DFT results

According to r²SCAN, a neutral vacancy on the fluorine sublattice in rhombohedral AgHF₂ in R3̄m, No. 166 (52-atom supercell, elemental reference states) (remark: doubtful: it includes the strain energy of another functional's geometry) has a defect formation energy of 4.31 eV.
At the r²SCAN level, the monoclinic W₂Mo₅(001) surface in C2/m, No. 12 (15.5-Å-thick slab) shows an electronic density of states near the Fermi level (within about 0.2 eV) of 0.673 states/eV per atom.
At the PBEsol level, a (112̄0)-oriented film of SrCd₂Sb₂ (~9 Å thick, outermost Sb replaced by P) shows an electron affinity (EA) of 3.17 eV.
According to LDA, the rhombohedral ScGaN₂(112̄0) surface in R3̄m, No. 166 (6.2-Å-thick slab) has an electron affinity (EA) of 3.32 eV.
According to PBE, the orthorhombic InScN₂(010) surface in Pna2₁, No. 33 (10.6-Å-thick slab) has an ionization energy of 4.47 eV.
At the TPSS level, a two-dimensional (2D) nanosheet of WMoS₂O₂ shows an electron affinity (EA) of 4.28 eV.
According to PBEsol, InGa3PSb3 in Pm has a theoretical bandgap of 0.00 eV.
At the PET-OMat-S (machine-learned potential) level, orthorhombic HfTiSi₄ in F222, No. 22 shows a lowest zone-center optical phonon frequency (negative if imaginary) of 152.6 cm-1.
At the optB88-vdW level, the Heusler TiRu₂Al(110) surface (6.4-Å-thick slab) (remark: doubtful: it includes the strain energy of another functional's geometry) shows a surface formation energy of 2.53 J/m².
At the HSE06+D3(BJ) level, quartz (SiO₂) in P3₁21, No. 152 shows a theoretical bandgap of 7.69 eV. Experiment gives it a band gap of 9.0 eV (quartz, approximate).
According to RPBE, C substituting for N (site 1 of 3) in YSc4N5 in R-3m (1 in 15) (remark: doubtful: the moment doesn't fit the electron count, so bands are partly filled on this k-mesh) has a theoretical E_LUMO − E_HOMO of 0.000 eV.
According to PBEsol, rhombohedral MgZnSe₂ in R3m, No. 160 has an elastic modulus C13 of 35.94 GPa, an elastic modulus C33 of 97.31 GPa and an elastic modulus C44 of 15.92 GPa.
According to HSE06@PBE, the (001) facet of niningerite (MgS) (12.9-Å-thick slab) has a theoretical direct band gap of 4.268 eV.
According to PET-OMAD-S (machine-learned potential), an arsenic-for-tellurium substitution (6-fold site) in trigonal Sn₂GeSeTe₂ in P3m1, No. 156 (1-in-8 replacement) has a substitution energy E_sub of 0.48 eV.
According to PBE+D3(BJ), monoclinic HfTiS₂Se₂ in P2/m, No. 10 has a unit-cell parameter a of 5.852 Å, a b-axis length of 3.537 Å, a unit-cell parameter c of 6.138 Å, a mass density of 5.862 g/cm^3, a nearest-neighbor distance averaged over all atoms of 2.498 Å and a conventional unit cell angle β of 90.79 °.
According to PBE, a two-dimensional (2D) nanosheet of ZrTiSe₂Te₂ (remark: doubtful) has an E_vac − E_F of 4.93 eV.
At the PBEsol+D3(BJ) level, the InP(110) surface (12.5-Å-thick slab) shows an ionization energy of 5.20 eV. Experiment gives it an ionisation energy of 5.69 eV ((110) face, photoelectric threshold).
At the PBE level, the NiAs-type IrSn(101̄0) surface in P6₃/mmc, No. 194 (3.5-Å-thick slab) shows an E_vac − E_F of 4.54 eV.
At the r²SCAN level, a neutral Zr interstitial in Hf3ZrO8 in Amm2 (24-atom cell, from the pure elements) (remark: doubtful: it includes the strain energy of another functional's geometry) shows a defect formation energy of 4.03 eV.
At the PBE+D3 level, the (110) surface of 3C-SiC in F-43m (7.7 Å film, hydrogen-capped) shows an electron affinity (EA) of 3.04 eV.
According to WC, the (0001) surface of alpha-quartz GeO2 in P3121 (5.6 Å film) has a theoretical direct band gap of 1.866 eV. Experimentally, bulk GeO2 (hexagonal, quartz type, P3121) has a band gap of 6.6 eV.
According to SevenNet-l3i5 (machine-learned potential), monoclinic RuNiGe₂ in P2₁, No. 4 has a bulk modulus B of 140 GPa.
According to PET-MAD-S 1.6 (machine-learned potential), cubic CaHfIrZn in F4̄3m, No. 216 has a formation enthalpy of -0.38 eV per atom.
At the r²SCAN level, tetragonal In₅Sb₃ in I4/mmm, No. 139 shows an electronic density of states near the Fermi level (within about 0.4 eV) of 0.449 states/eV per atom.
At the PBE level, TaGe2 in P6222 (remark: doubtful: it includes the strain energy of another functional's geometry) shows a formation enthalpy of -0.21 eV per atom.
According to r2SCAN+rVV10, the FeB-type HfSi(100) surface in Pnma, No. 62 (3.4-Å-thick slab) has an E_vac − E_F of 3.09 eV.
At the PBE level, monoclinic InGaScAlO₆ in Cm, No. 8 (remark: doubtful: it includes the strain energy of another functional's geometry) shows an energy of mixing ΔE_mix (reference states: InGaAl₂O₆ and InGaSc₂O₆, both in space group Cm) of 39.15 meV/atom.
At the r²SCAN level, cubic perovskite BaRuO₃ in Pm3̄m, No. 221 shows an electronic density of states near the Fermi level (within about 0.4 eV) of 0.300 states/eV per atom, a spin polarisation near the Fermi level of -40.66 % and a highest spin moment of any atom of 1.166 μ_B.
According to LDA, SnGeSe4 in P2/m (remark: doubtful) has an electronic density of states near the Fermi level (within about 0.2 eV) of 0.190 states/eV per atom.
At the PBE level, the chalcopyrite AgGaS₂(110) surface (6.1-Å-thick slab) shows a nearest-neighbor distance averaged over all atoms of 2.306 Å, a separation of the film's two opposite outermost atomic planes of 4.856 Å and a shortest interatomic distance d_min of 2.188 Å.
At the PBEsol level, the (001) facet of lautite (CuAsS) (5.4-Å-thick slab) shows a nearest-neighbor distance averaged over all atoms of 2.156 Å, a separation of the film's two opposite outermost atomic planes of 4.056 Å and a shortest interatomic distance d_min of 2.109 Å.
At the PW91 level, the monoclinic Pb₄S₂SeTe(100) surface in C2/m, No. 12 (7.0-Å-thick slab) shows a theoretical direct band gap of 0.543 eV.